r2SCAN-L run on barium strontium copper oxide BaSrCu3O5 (C2/m, #12), C2/m-type order, 80% pairs of dissimilar atoms finished: calculated electronic band gap = 0.00 eV
PET-OMat-S (machine-learned potential) run on YZrFe2CGe2 (Cm) (remark: without LO-TO splitting) finished: maximum zone-center phonon frequency (no LO-TO splitting) = 912 1/cm
MACE-MPA-0 (machine-learned potential) run on nickel aluminum germanide Ni5Al4Ge (P4/mmm, #123) finished: isotropic shear modulus μ (Hill approximation) = 51.51 GPa, E_Hill = 139.7 GPa, single-crystal elastic constant C11 = 198.4 GPa, single-crystal elastic constant C12 = 146.7 GPa, single-crystal elastic constant C13 = 143.9 GPa, single-crystal elastic constant C33 = 186.7 GPa
PBEsol+SOC run on potassium uranium copper sulfide KUCuS3 (Cmcm, #63) finished: near-Fermi-level density of states (DOS, window half-width ≈ 0.4 eV) = 0.845 states/eV per atom, maximum spin magnetic moment on a single atom = 1.629 μB, highest atom-resolved orbital moment mL in absolute value = 2.246 μB
HSE run on zinc blende BeSe, ε_biax = -3% in the (111) plane finished: a-axis length = 5.062 Å, ρ = 4.512 g/cm³, nearest-neighbor distance averaged over all atoms = 2.181 Å, shortest Be nearest-neighbour distance = 2.181 Å, maximum first-shell bond length around beryllium = 2.224 Å, εzz (z normal to the (111) plane) = 1.176 %; vs measured: unstrained BeSe (F-43m): a = 5.148 Å; unstrained BeSe (sphalerite, F-43m): density 4.315 g/cm³
r²SCAN run on barium aluminum tin arsenide Ba2AlSnAs (P21/m, #11), lattice fixed to that of Ba2GaSnAs finished: calculated min. direct gap = 0.523 eV
vdW-DF2 run on MnPt2Al intermetallic (Cmmm, #65) (remark: not the ground state) finished: near-Fermi-level density of states (DOS, window half-width ≈ 0.2 eV) = 0.399 states/eV per atom, ⟨vF⟩ = 4.773 10⁵ m/s, spin polarization ratio near the Fermi energy = -16.14 %, maximum spin magnetic moment on a single atom = 3.632 μB
r²SCAN run on pyrite-type PdSe2, under 4 GPa pressure finished: R(589 nm) = 39.71 %, 589 nm refractive index = 2.427, optical constant k at λ = 589 nm = 2.088, 193 nm refractive index = 1.736, optical constant k at λ = 193 nm = 1.283
MACE-MPA-0 (machine-learned potential) run on Ta3Mn8Zn intermetallic (P3m1, #156) finished: isotropic shear modulus μ (Hill approximation) = 69.78 GPa, E_Hill = 187.8 GPa, single-crystal elastic constant C11 = 298.3 GPa, single-crystal elastic constant C12 = 161.1 GPa, single-crystal elastic constant C13 = 147.1 GPa, single-crystal elastic constant C33 = 319.8 GPa
OFR2 run on NbMo2O6 (P42/mnm), +3% biaxial strain in the (100) plane finished: near-Fermi-level density of states (DOS, window half-width ≈ 0.4 eV) = 0.372 states/eV per atom
MN12-SX run on W (Fd-3m, #227), ε_biax = +1.5% in the (001) plane finished: near-Fermi-level density of states (DOS, window half-width ≈ 0.2 eV) = 0.853 states/eV per atom
rev-vdW-DF2 run on Si (R-3m) finished: mean atomic volume = 14.8 Å³ per atom; vs measured: Si (Fd-3m): volume 20.02 Å³/atom (diffraction)
MGGAC run on V3Cr3RhGa intermetallic (R3, #146), lattice fixed to that of V3Mo3RhGa (remark: doubtful) finished: magnetization M = 0.40 μ_B/atom
HSE run on K2Pt4SeS5 (Cm, #8) finished: calculated electronic band gap = 2.05 eV
r²SCAN run on GeSe2 (Fdd2, #43), ε_biax = -1.2% in the (100) plane finished: a-axis length = 12.52 Å, cell parameter along the b axis = 23.59 Å, unit-cell edge length c = 7.292 Å, ρ = 4.266 g/cm³, nearest-neighbor distance averaged over all atoms = 2.365 Å, shortest Se nearest-neighbour distance = 2.357 Å; vs measured: unstrained GeSe2 (amorphous): density 4.16 g/cm³ (293 K)
HSE run on TaCo2Al5 intermetallic (I4/mmm, #139), under 6 GPa pressure finished: mean atomic volume = 13.0 Å³ per atom